Simulation summary

GGA-PBEsol predicts that Ag₃PdLa₄ [No. 123] has a DOS near E_F (about ±0.2 eV) of 1.068 states/eV per atom, a Voigt–Reuss–Hill shear modulus of 13.23 GPa, an isotropic Young's modulus in the Voigt–Reuss–Hill (VRH) scheme of 37.06 GPa, a C11 of 72.54 GPa, a C12 of 56.62 GPa and a C13 of 56.62 GPa.

rVV10 gives Sr2ZnNi3Si4N2 [C222] (remark: doubtful: it includes the strain energy of another functional's geometry) a SrNi₂Si₂N–SrZn₂Si₂N mixing energy (I4/mmm endmembers as reference) of 0.576 meV per atom.

SevenNet-l3i5 (machine-learned potential) gives NiTiC [No. 189] a C44 of 102.2 GPa, a VRH Poisson's ratio of 0.370, an isotropic aggregate V_P of 6.335 km s⁻¹, a polycrystalline shear wave velocity of 2.877 km s⁻¹ and a Debye temperature from elastic constants of 448.8 K.

optB88-vdW gives Al₄GeO₈ [No. 12] a harmonic mean of the directional hole effective masses of 4.523 mₑ.

PET-OMat-S (machine-learned potential) gives As₅AlN₃P₃ [No. 156] a heat of formation of 0.34 eV per atom.

WC predicts that K₄H₂ClBr [No. 10] (remark: doubtful) has a harmonic mean of the directional hole effective masses of 3.271 mₑ.

Experimentally, unstrained PdMn (Pm-3m) has a volume of 15.63 Å³/atom (diffraction). HSE06 hybrid DFT gives B2 PdMn ((001) plane strained biaxially by +2.4%) (remark: not the ground state) a volume of 15.7 Å³ per atom.

DFT-LDA gives Al₆Ga₂Co [No. 189] a volume of 15.2 Å³ per atom.

DFT-LDA gives ordered PbS₀.₄Te₀.₆ [No. 12] (remark: doubtful) a conduction-band effective mass of 0.11 mₑ.

GGA-PBEsol predicts that Lu2PdAg [P4/mmm] (on the lattice of Sc2PdAg) has a calculated band gap of 0.00 eV.

HSE06 hybrid DFT predicts that InCuY₂ [No. 225] has a DOS near E_F (about ±0.2 eV) of 0.529 states/eV per atom, a Fermi velocity averaged over the Fermi surface of 3.434 10⁵ m/s, a Voigt–Reuss–Hill shear modulus of 36.50 GPa, an isotropic Young's modulus in the Voigt–Reuss–Hill (VRH) scheme of 92.24 GPa, a C11 of 103.2 GPa and a C12 of 46.03 GPa.

r2SCAN meta-GGA predicts that KRhTe2 [P-3m1] (remark: without LO-TO splitting) has a highest optical phonon frequency at Γ of 197 cm⁻¹.

SCAN predicts that TeS₂ [No. 164] ((0001) plane strained biaxially by -1.5%) has a calculated direct gap E_g,dir of 0.589 eV.

HSE06+D3(BJ) gives Zr₃SSe₅ [No. 156] a calculated band gap of 0.68 eV.

MACE-MPA-0 (machine-learned potential) predicts that VRu3 [Pmm2] has a Voigt–Reuss–Hill shear modulus of 115.5 GPa, an isotropic Young's modulus in the Voigt–Reuss–Hill (VRH) scheme of 305.9 GPa, a VRH Poisson's ratio of 0.324, an isotropic aggregate V_P of 6.463 km s⁻¹, a polycrystalline shear wave velocity of 3.297 km s⁻¹ and a Debye temperature from elastic constants of 458.1 K.

r2SCAN meta-GGA gives Ca₂SrBaO₂Te₂ [No. 156] ((0001) plane strained biaxially by +2.4%) a lattice constant a of 4.546 Å, a unit-cell edge length c of 13.55 Å, a mass density of 4.057 g/cm3, an average nearest-neighbor distance ⟨d_NN⟩ of 2.490 Å, a min. Te–1NN distance of 3.006 Å and a maximum first-shell Te–neighbour separation r_max of 3.008 Å.

DFT-LDA gives AlLiRb₂F₆ [No. 164] a calculated direct gap E_g,dir of 7.415 eV.

r2SCAN meta-GGA gives ordered Hf₀.₇₅Zr₀.₂₅C [No. 123] a DOS near E_F (about ±0.2 eV) of 0.125 states/eV per atom.

PET-MAD-S 1.6 (machine-learned potential) gives LaRbF₄ [No. 123] an incompressibility of 58 GPa.

r2SCAN meta-GGA gives MgCa₂NP [No. 123] a heat of formation of -1.11 eV per atom.

GGA-PBEsol predicts that NbMoAg2Al4 [P-4m2] has a DOS near E_F (about ±0.2 eV) of 0.619 states/eV per atom, a Voigt–Reuss–Hill shear modulus of 49.48 GPa, an isotropic Young's modulus in the Voigt–Reuss–Hill (VRH) scheme of 132.8 GPa, a C11 of 184.3 GPa, a C12 of 167.4 GPa and a C13 of 88.39 GPa.

r²SCAN+SOC gives Ga₃Y₆Ca₂Si [No. 107] a calculated band gap of 0.00 eV.

WC gives Ca₃S₂Se [No. 164] a harmonic mean of the directional hole effective masses of 0.488 mₑ.

GGA-PBEsol predicts that In₈AuCu₃ [No. 221] has a heat of formation of -0.08 eV per atom.

r2SCAN meta-GGA predicts that ordered ZnS₀.₇₅Se₀.₂₅ [No. 160] has a lowest optical phonon frequency at Γ (imaginary shown as negative) of 49.93 cm⁻¹, a lattice thermal conductivity (κ_xx + κ_yy + κ_zz)/3 at 300 K of 17.99 W/(m·K), a phonon thermal conductivity κ_ph in the plane normal to c at 300 K of 19.48 W/(m·K) and a directionally averaged lattice thermal conductivity at 300 K without isotope scattering of 18.95 W/(m·K).

HSEsol gives Mn₂CaP₂ [No. 164] (remark: doubtful: it relaxed to a cell whose proportions differ from the given one's by over 8%; without LO-TO splitting) a highest optical phonon frequency at Γ of 283 cm⁻¹.

r²SCAN-L gives PdAuLaGe₂ [No. 119] (remark: doubtful: it includes the strain energy of another functional's geometry) a heat of formation of -0.70 eV per atom.

r2SCAN meta-GGA gives InGa2P2As [Imm2] a volume of 22.7 Å³ per atom.

r2SCAN meta-GGA gives PdSrH₆ [No. 166] (uniaxial [0001] strain of -1.5%) a volume of 10.3 Å³ per atom.

GGA-PBEsol predicts that WMgSrBaO₆ [No. 216] (remark: without LO-TO splitting) has a highest optical phonon frequency at Γ of 833 cm⁻¹.

SCAN predicts that AgMoHf₂ [No. 123] has a DOS near E_F (about ±0.2 eV) of 0.736 states/eV per atom and a Fermi velocity averaged over the Fermi surface of 4.324 10⁵ m/s.

When unstrained GaSe (R3m) is measured, the band gap is 2.0 eV. HSE06+D3 gives 3R-GaSe (uniaxial [11-20] strain of +1.6%, laterally clamped) a calculated band gap of 1.72 eV.